{"compound": "zircon-type VYO4", "system": "under 3 GPa pressure", "method": "r²SCAN", "lowest optical phonon at the zone centre (negative if imaginary) [cm⁻¹]": 71.14, "mean lattice thermal conductivity at 300 K [W/(m K)]": 9.344, "lattice thermal conductivity across the c axis at 300 K [W/(m K)]": 8.534, "lattice thermal conductivity along the c axis at 300 K [W/(m K)]": 10.96, "mean lattice thermal conductivity at 300 K with a single isotope of each element [W/(m K)]": 9.353, "experiment": "VYO4 (I41/amd): thermal conductivity = 7 W/(m K) (single crystal, along a, undoped, approximate literature average), thermal conductivity = 9.5 W/(m K) (single crystal, along c, undoped, approximate literature average); VYO4 (I41/amd) at ambient pressure: thermal conductivity = 8.9 W/(m K) (in the basal plane, 295 K, quasi-one-dimensional flash method)"}
{"compound": "NiMn2Cr", "space_group": "P4/mmm, tetragonal", "method": "optB88-vdW", "remark": "doubtful: it includes the strain energy of another functional's geometry", "energy of formation [eV/atom]": 0.09}
{"compound": "MgCd3SeTe3", "space_group": "Pm", "method": "HSE", "calculated smallest direct gap [eV]": 1.507, "hole mass (harmonic mean over directions) [m_e]": 0.282}
{"compound": "AgTi", "space_group": "P4/mmm, tetragonal", "method": "LDA", "remark": "without LO-TO splitting", "top optical phonon [cm-1]": 226}
{"compound": "CuRuNb", "space_group": "P6_3/mmc, hexagonal", "method": "MACE-MPA-0 (machine-learned potential)", "lowest optical phonon at the zone centre (negative if imaginary) [cm⁻¹]": 85.04}
{"compound": "AlBr2I", "space_group": "P-1", "system": "at 2 GPa", "method": "HSE06+D3(BJ)", "calculated band gap [eV]": 4.54}
{"compound": "Sc2AsTe", "space_group": "R3m, rhombohedral", "method": "SCAN+rVV10", "energy of formation [eV/atom]": -1.42}
{"compound": "ScFrTe2", "space_group": "P6_3/mmc, hexagonal", "method": "HSE", "energy of formation [eV/atom]": -1.40}
{"compound": "Ga2Al3N5", "space_group": "R3m", "method": "PET-OMAD-S (machine-learned potential)", "remark": "without LO-TO splitting", "top optical phonon [cm-1]": 811}
{"compound": "SiHF3", "space_group": "Cmc2_1, orthorhombic", "method": "r2SCAN+D3(BJ)", "lowest optical phonon at the zone centre (negative if imaginary) [cm⁻¹]": 39.49}
{"compound": "Ga7P2Bi3Sb2", "space_group": "R3m, rhombohedral", "method": "vdW-DF2", "remark": "doubtful: it includes the strain energy of another functional's geometry", "energy of formation [eV/atom]": -0.03}
{"compound": "Cu2WV", "space_group": "Cmmm, orthorhombic", "method": "HISS+SOC", "density of states within about 0.2 eV of the Fermi level [states/eV per atom]": 0.622, "mean Fermi velocity [10⁵ m/s]": 4.018}